Computed values

Within r²SCAN, Zr5Sn3B [P63/mcm] is found to have a calculated energy gap including spin-orbit interaction of 0.00 eV. ScPdSb [P63mc] was studied in HSE06, where its calculated energy gap including spin-orbit interaction equals 0.00 eV. As measured, ScPdSb (F-43m) has a band gap of 0.23 eV. Within r²SCAN, MnPd3Au12 [P4/mmm] is found to have a calculated energy gap including spin-orbit interaction of 0.00 eV. Within r²SCAN, Hf2CoCu [P4/mmm] is found to have a calculated energy gap including spin-orbit interaction of 0.00 eV. Within r2SCAN+rVV10, In5GaBi2 [Pbam] is found to have a calculated energy gap including spin-orbit interaction of 0.00 eV. Within r2SCAN+rVV10, Sr4CeTh3P8 [R-3m] is found to have a calculated energy gap including spin-orbit interaction of 0.69 eV. Within HSE06, BaPdPtAs2 [I4/mmm] is found to have a calculated energy gap including spin-orbit interaction of 0.00 eV. Within r²SCAN, TaIrAu [Imm2] is found to have a calculated energy gap including spin-orbit interaction of 0.00 eV. Within HSE06, Ba5P5I3 [C2/m] is found to have a calculated energy gap including spin-orbit interaction of 0.00 eV. Within r2SCAN+rVV10, Tl4Tb3YS8 [R-3m] (remark: 4f levels left out) is found to have a calculated energy gap including spin-orbit interaction of 1.64 eV. Li4PrEr3Te8 [R-3m] was studied in r2SCAN+rVV10 (remark: 4f levels left out), where its calculated energy gap including spin-orbit interaction equals 0.91 eV. SrAu2Zn4 [P42/mnm] was studied in r²SCAN, where its calculated energy gap including spin-orbit interaction equals 0.00 eV. Within r²SCAN, ScTaAl2 [Pmmm] is found to have a calculated energy gap including spin-orbit interaction of 0.00 eV. Within r²SCAN, ThFePN [P4/nmm] is found to have a calculated energy gap including spin-orbit interaction of 0.00 eV. Within r²SCAN, La2Pt2Zn3 [C2/m] is found to have a calculated energy gap including spin-orbit interaction of 0.00 eV. Ti4CSb2 [Pbam] was studied in r²SCAN, where its calculated energy gap including spin-orbit interaction equals 0.00 eV.